With DD-r2SCANH, we obtain for VF5 (vanadium pentafluoride) in No. 9 a theoretical direct band gap of 8.418 eV.
Calculations on tetragonal barium peroxide in No. 139 ([001], [110] shear strain component = +2.4%) with GGA-PBEsol yield a theoretical direct band gap of 2.066 eV.
With PBEsol0, we obtain for Bi3SbS3Te3 in No. 6 a theoretical direct band gap of 1.348 eV.
With GW (G0W0 from HSE06), we obtain for In2CdCu2Se3S2 in No. 8 a theoretical direct band gap of 0.773 eV.
Calculations on Ga4InAs2Sb3 in No. 44 (ε_biax = +2% in the (001) plane, all other strains zero) with HISS yield a theoretical direct band gap of 0.628 eV, an elastic strain energy of 9.314 meV atom⁻¹ and an average of the two in-plane principal stresses (tension taken as positive) of 2.655 GPa.
Calculations on CdHgC4N4S4 in No. 82 (+1.5% uniaxial deformation along [100]) with SCAN0 yield a theoretical direct band gap of 4.609 eV. Measurements on unstrained CdHgC4N4S4 (I-4) find a band gap of 3.27 eV.
Calculations on BaB2GeO6 in No. 148 with HSE06 yield a theoretical direct band gap of 6.396 eV.
Calculations on BiSb3O8 in No. 5 ((001) biaxial strain, ε = +2%) with r²SCAN yield a theoretical direct band gap of 3.027 eV.
With GGA-PBEsol, we obtain for Mg2SnO4 (magnesium orthostannate) in No. 74 a theoretical direct band gap of 1.646 eV.
With HLE17, we obtain for Na2K2STe in No. 99 a theoretical direct band gap of 3.005 eV.
With HISS+SOC, we obtain for Bi3SbO2Te4 in No. 8 a theoretical direct band gap of 0.485 eV.
Calculations on LiGaSnS4 in I-4 with vdW-DF-cx yield a theoretical direct band gap of 2.241 eV.
With B3LYP, we obtain for Al5GaN6 in No. 157 a theoretical direct band gap of 5.737 eV.
With GLLB-SC, we obtain for CaMg2Bi2 in P-3m1 (at 2 GPa) a theoretical direct band gap of 1.648 eV.
With evGW@r2SCAN, we obtain for GaInSTe2 in No. 9 ((001) biaxial strain, ε = -0.5%) a theoretical direct band gap of 2.573 eV.
Calculations on InHg2AgSe2S2 in No. 8 with HSE06 yield a theoretical direct band gap of 0.380 eV.